First-principles data

With r2SCAN meta-GGA, we obtain for LaRhGe [Pnma] an atomic volume of 22.3 Å^3/atom.
With vdW-DF3-opt2, we obtain for SnGeS2 [P21/m] an atomic volume of 22.7 Å^3/atom.
With r2SCAN meta-GGA, we obtain for RbPd2As2 [I4/mmm] an atomic volume of 24.2 Å^3/atom.
With r2SCAN+rVV10, we obtain for Li2ZnGeO4 [I-4] an atomic volume of 10.7 Å^3/atom.
With r2SCAN+rVV10, we obtain for HgZnSeS [P3m1] an atomic volume of 23.9 Å^3/atom.
With r2SCAN meta-GGA, we obtain for ilmenite-type ZnGeO3 [R-3] an atomic volume of 9.9 Å^3/atom.
Calculations on Cd2Sb2O7 [Fd-3m] with r2SCAN meta-GGA yield an atomic volume of 12.4 Å^3/atom.
Calculations on CdSc2O4 [Fd-3m] with DFT-LDA yield an atomic volume of 12.4 Å^3/atom.
With r2SCAN meta-GGA, we obtain for Na3Sc2O4F [R-3m] an atomic volume of 11.7 Å^3/atom.
Calculations on LaHfRh2 [Cmcm] with r2SCAN+rVV10 yield an atomic volume of 20.3 Å^3/atom.
With r2SCAN meta-GGA, we obtain for HfCd2B [P-3m1] an atomic volume of 17.1 Å^3/atom.
Calculations on Li3AgCl4 [Cm] with r2SCAN meta-GGA yield an atomic volume of 24.7 Å^3/atom.
With GGA-PBE, we obtain for Ba2CaLaSi2 [P-4m2] an atomic volume of 34.6 Å^3/atom.
Calculations on Pr3Pd6Ga2 [Im-3m] with r2SCAN meta-GGA yield an atomic volume of 20.0 Å^3/atom.
With r2SCAN meta-GGA, we obtain for HgAlF5 [C2/c] an atomic volume of 13.1 Å^3/atom.
Calculations on CeIr2B2 [Fddd] with r2SCAN meta-GGA yield an atomic volume of 15.1 Å^3/atom. Experimentally, it has a volume of 15.02 Å³/atom (diffraction).
Calculations on CsSc5AlTe2 [P4/mmm] with GGA-PBE yield an atomic volume of 29.3 Å^3/atom.
Calculations on LiPdH [P4/mmm] with r2SCAN meta-GGA yield an atomic volume of 10.0 Å^3/atom.
Calculations on Cs2LiScCl6 [P-3m1] with r2SCAN+rVV10 yield an atomic volume of 27.4 Å^3/atom. When Cs2LiScCl6 (R-3m) is measured, the volume is 27.66 Å³/atom (diffraction).
With r2SCAN+rVV10, we obtain for BaInGeH [P63mc] an atomic volume of 24.7 Å^3/atom.
Calculations on Ba3LaBi2 [Immm] with GGA-PBE yield an atomic volume of 43.0 Å^3/atom.
Calculations on Th2H(NH2)N2 [Cm] with r2SCAN+rVV10 yield an atomic volume of 12.7 Å^3/atom.
With r2SCAN+rVV10, we obtain for Cu3PS4 [P-43m] an atomic volume of 17.0 Å^3/atom. Measurements on Cu3PS4 (Pmn21) find a volume of 17.52 Å³/atom (diffraction).
With r2SCAN meta-GGA, we obtain for wurtzite InP [P63mc] an atomic volume of 25.8 Å^3/atom. As measured, InP (F-43m) has a volume of 25.03 Å³/atom (diffraction).